Simulation summary

| crystal | symmetry | theory | maximum local magnetic moment [μ_B] | J_s [T] | ferromagnetic stabilization energy relative to the lowest competing magnetic order [meV per magnetic atom] | measured |
|---|---|---|---|---|---|---|
| CuRh2O4 | I41/amd | DFT-HSE06 | 0.72 | 0.00 | -4 | ordered moment 0.56 μB (tetragonally distorted spinel, powder, for Cu, 4 K, neutron scattering) |